GGA-PBE gives Au3Cd in Pm-3m (at 6 GPa) a density of electronic states g(E) within roughly 0.2 eV on either side of the Fermi level of 0.309 states/eV per atom. GGA-PBEsol gives Zr6AlSb in C2/m a shortest center-to-vertex distance in the Sb coordination polyhedron of 3.099 Å and a largest Sb–ligand distance in the first coordination shell of 3.168 Å. PBE+SOC gives NaCuClBr in R3m a calculated bandgap energy of 1.06 eV. PET-MAD-S 1.6 (machine-learned potential) predicts that InBSb2 in P3m1 has a Hill shear modulus of 27.96 GPa, an aggregate Young's modulus Y (VRH) of 71.49 GPa, a second-order elastic constant C11 of 77.49 GPa, a second-order elastic constant C12 of 26.21 GPa, a second-order elastic constant C13 of 40.74 GPa and a second-order elastic constant C33 of 140.9 GPa. GGA-PBE predicts that ordered FeSn0.5Si0.5 in P-6m2 has a net spin moment of 0.65 Bohr magnetons per atom. PET-OMat-S (machine-learned potential) gives ordered Ge0.75Si0.25O2 in C2/m ([100], [010] shear strain component = +0.75%) a strain energy of 0.245 meV per atom and a shearing stress of 1.122 GPa. rev-vdW-DF2 gives WMoSe3Te in P3m1 a calculated bandgap energy of 0.71 eV. WC predicts that MnFeCoNi9 in Amm2 has a net spin moment of 1.14 Bohr magnetons per atom. GGA-PBE predicts that HfTaSe4 in P2/m (+1.2% biaxial strain parallel to (100)) has a density of electronic states g(E) within roughly 0.2 eV on either side of the Fermi level of 0.360 states/eV per atom. PBE0@PBE gives Li2AgAl3O6 in C2/m a calculated minimum direct band gap of 5.289 eV. GGA-PBEsol predicts that BaPbTi2O6 in Pmm2 (-1% uniaxial strain along [001]) (remark: doubtful) has a m_e* of 0.67 m₀. Experiment gives unstrained TiO2 (anatase, I41/amd) a hole mass of 0.8 m_e (298 K). GFN1-xTB (tight binding) gives brookite TiO2 in Pbca (+0.5% biaxial strain in the (001) plane) a m_h* (harmonic average over directions) of 2.770 m₀, a strain energy of 0.447 meV per atom and an average in-plane stress (σ_xx + σ_yy)/2 (tensile > 0) of 1.377 GPa. DFT-LDA gives ordered Mg0.5Hg0.5F2 in Cmmm (remark: doubtful) a lowest zone-centre optic mode frequency (negative when imaginary) of -33.84 cm⁻¹. GGA-PBE predicts that Li8TaO6 in R-3 has a V/N of 8.9 Å3/atom. Experiment gives HfO2 (P21/c) a shear modulus of 109.2 GPa (powder, sonic resonance at room temperature). Experiment gives HfO2 (monoclinic, P21/c) a Young's modulus of 246 GPa (ceramic, 298 K). DFT-LDA gives rutile HfO2 a Hill shear modulus of 109.0 GPa, an aggregate Young's modulus Y (VRH) of 284.6 GPa, a second-order elastic constant C11 of 298.0 GPa, a second-order elastic constant C12 of 217.7 GPa and a second-order elastic constant C13 of 168.9 GPa. Experiment gives Al0.5In0.5N (alloy, wurtzite, P63mc) an optical gap of 2.56 eV (film, sputtered on sapphire, degenerate n-type 10^20-10^21 cm-3, Burstein-Moss shifted). HSE06@PBE gives InAlN2 in C2 a calculated bandgap energy of 2.05 eV. PBE+D3(BJ) predicts that SnGe2SiO8 in C2/m has a m_h* (harmonic average over directions) of 1.452 m₀. GGA-PBEsol gives Ag2Li3Cl4Br in R3m a m_h* (harmonic average over directions) of 1.423 m₀. Experimentally, MgB2SnO6 (R-3) has a = 4.707, c = 14.93 Å (diffraction). GGA-PBEsol gives dolomite-type MgB2SnO6 a crystallographic density D_x of 4.499 g/cm^3, an average distance from each atom to its closest neighbor of 1.524 Å, a lattice parameter a of 4.729 Å, a unit-cell edge length c of 14.90 Å and a ⟨d_NN⟩ (Sn site, 6-fold coordination) of 2.077 Å. SevenNet-l3i5 (machine-learned potential) predicts that AlB5N6 in P3m1 has a V/N of 6.7 Å3/atom. PBE+U gives KFeTe2 in C2/c (-1.5% biaxial strain in the (010) plane) a maximum spin magnetic moment on a single atom of 3.487 μB. PET-MAD-S 1.6 (machine-learned potential) predicts that a 2D sheet of GaSbTe3 has a ΔH_f of -0.16 eV per atom. GGA-PBE predicts that CdHg2ZnTe4 in Pmm2 (-2.4% uniaxial deformation along [001]) has a V/N of 34.6 Å3/atom. r²SCAN predicts that MgOsO3 in R-3 has a density of electronic states g(E) within roughly 0.2 eV on either side of the Fermi level of 0.405 states/eV per atom, a spin polarization near E_F of 81.42 % and a maximum spin magnetic moment on a single atom of 0.863 μB. PET-OMAD-S (machine-learned potential) predicts that HgTe in P3221 has a structural energy difference relative to the P3121 form of -0.09 meV per atom. GGA-PBEsol gives GaBO2S in Ima2 a m_h* (harmonic average over directions) of 3.142 m₀. HSEsol gives a 2D sheet of ordered SnSe0.5S0.5 a calculated minimum direct band gap of 1.536 eV. PET-MAD-S 1.6+D3(BJ) (machine-learned potential) predicts that ordered Ta0.5Nb0.5P in Imm2 has a V/N of 15.6 Å3/atom. PET-MAD-S 1.6 (machine-learned potential) gives Cd6Hg2MgZnTe10 in Pm (+2% biaxial strain parallel to (001)) a V/N of 35.2 Å3/atom. r²SCAN gives cubic perovskite BaMoO3 in Pm-3m (at 4 GPa) a density of electronic states g(E) within roughly 0.2 eV on either side of the Fermi level of 0.369 states/eV per atom. In the lab, CuO2 (Fmmm) at ambient pressure shows a volume of 18.93 Å³/atom (diffraction). SevenNet-0 (machine-learned potential) predicts that CuO2 in Fd-3m (at 2 GPa) has a V/N of 11.4 Å3/atom. GGA-PBE predicts that Ti2Pt2AlP in R3m has a ΔH_f of -0.89 eV per atom.